Computed values

| Formula | Symmetry | System | Method | Remark | Result | experiment |
|---|---|---|---|---|---|---|
| GeSSe | P3m1 | - | LDA | - | lowest optical phonon at the zone centre (negative if imaginary) 141.2 cm⁻¹ | - |
| NaAuO | Cmme, No. 67 | - | PBE+D4 | - | volume 19 Å³/atom | - |
| Al2TaSbO8 | Cm | - | PBEsol | - | density 5.672 g/cm³; mean distance to the nearest neighbour 1.862 Å; lattice constant a 12.14 Å; lattice constant b 3.813 Å; lattice constant c 6.423 Å; β of the conventional cell 107.4 ° | - |
| Sr2BiNbO6 | P4/mmm | - | LAK | - | density of states within about 0.2 eV of the Fermi level 0.123 states/eV per atom | - |
| Ge2SSe | - | nanosheet | LAK | doubtful | mean electron effective mass 0.17 m_e | - |
| CoCu | P63/mmc, No. 194 | - | MACE-MPA-0 (machine-learned potential) | - | formation energy 0.1 eV/atom | - |
| Cu6InBi | Pmm2 | +1.2% biaxial strain in the (001) plane | PBE | - | lattice constant a 4.314 Å; lattice constant b 5.745 Å; lattice constant c 5.057 Å; density 9.341 g/cm³; mean distance to the nearest neighbour 2.626 Å; shortest distance from In to its first shell of neighbours 2.786 Å | - |
| Zr3Ge3N8 | P-6, No. 174 | - | r2SCAN+rVV10 | - | calculated smallest direct gap 1.889 eV | - |
| W4S5Te3 | Cm | -2.4% biaxial strain in the (100) plane | MACE-MPA-0+D3(BJ) (machine-learned potential) | - | energy relative to the unstrained cell 15.38 meV/atom; mean in-plane stress, positive in tension -5.121 GPa | - |
| ilmenite-type zinc metagermanate | R-3, No. 148 | (10-10)-plane biaxial strain: +1%, cell clamped out of plane | HSE06@PBE | - | calculated band gap 3.7 eV | - |
| alpha-elemental tin | Fd-3m, No. 227 | - | GFN1-xTB (tight binding) | - | volume 34 Å³/atom | volume = 34.19 Å³/atom (diffraction) |
| Mg2CdZn2Se5 | Imm2 | - | PBEsol | - | formation energy -0.9 eV/atom | - |
| tungsten diphosphide (WP2) | Pa-3, No. 205 | - | PBEsol | - | calculated band gap 0.0 eV | WP2 (Cmc21): band gap = 0 eV (a metal, no gap) |
| BST 50/50 (BaSrTi2O6) | Imm2, No. 44 | under biaxial strain of +1.5% in the (001) plane | PBE | - | volume 13 Å³/atom | - |
| TaMoC2 | P-3m1, No. 164 | - | PBE | - | volume 11 Å³/atom | - |
| Mg3Co3MnO8 | R-3m | - | PBE+U | - | formation energy -2.1 eV/atom | - |
| SnO | - | sheet, +1% uniaxial strain along a shortest lattice vector, other dimensions held | PBEsol | - | ionization energy 5.5 eV | - |
| W2MoSi6 | C222, No. 21 | under biaxial strain of +2.4% in the (100) plane | PET-OMAD-S (machine-learned potential) | without LO-TO splitting | highest zone-center phonon frequency 386 cm-1 | - |
| TiTaSi2 | P-6m2 | -3.6% biaxial strain in the (010) plane | WC | - | density of states within about 0.2 eV of the Fermi level 0.581 states/eV per atom; mean Fermi velocity 5.035 10⁵ m/s | - |
| Pb2GeSi | R3m | - | revPBE | - | density of states within about 0.2 eV of the Fermi level 0.159 states/eV per atom; mean Fermi velocity 6.502 10⁵ m/s | - |
| Ba2NiMoSe6 | Fm-3m | - | revTPSS | - | net magnetic moment 0.2 μB/atom | - |
| MgZnSSe | P3m1, No. 156 | - | PBE | - | hole mass (harmonic mean over directions) 0.363 m_e | - |
| cubic double perovskite CoPb2TeO6 | - | - | PBEsol | not the ground state | formation energy -1.1 eV/atom | - |
| PbSi2CGe2 | Cm, No. 8 | - | PET-OMAD-S (machine-learned potential) | without LO-TO splitting | highest zone-center phonon frequency 854 cm-1 | - |
| NbTiCoSi2 | I-4m2 | - | PET-OMat-S (machine-learned potential) | - | lowest optical phonon at the zone centre (negative if imaginary) 82.58 cm⁻¹ | - |
| tungstia (WO3) | R-3c, No. 167 | - | PBE | - | volume 14 Å³/atom | WO3 (P21/c): volume = 13.24 Å³/atom (diffraction) |
| Eu2Y6Ir5C12 | C2/m | - | PBE+U | - | calculated gap between filled and empty bands at the mesh's k-points, which can be wider than the band gap (0 if under 0.1 eV) 0.00 eV | - |
| YNbCoAu | Amm2, No. 38 | +0.75% strain applied along the [001] axis | SevenNet-l3i5 (machine-learned potential) | - | energy relative to the unstrained cell 0.087 meV/atom; uniaxial stress, positive in tension 0.187 GPa | - |
| TaWTe4 | P-6m2 | +0.75% shear strain between [1-100] and [0001] | rev-vdW-DF2 | - | density of states within about 0.2 eV of the Fermi level 0.545 states/eV per atom; energy relative to the unstrained cell 0.087 meV/atom; shear stress 0.139 GPa | - |
| Al5Ga2N7 | R3m, No. 160 | - | PET-OMat-S (machine-learned potential) | - | bulk modulus 184 GPa | - |
| TlGaSSe | P-6m2, No. 187 | - | r2SCAN+D3(BJ) | - | volume 26 Å³/atom | - |
| Ti2NbC2N | I4mm | -1.5% uniaxial strain along [100] | PBEsol | - | density of states within about 0.2 eV of the Fermi level 0.344 states/eV per atom; energy relative to the unstrained cell 3.597 meV/atom; uniaxial stress, positive in tension -7.468 GPa | - |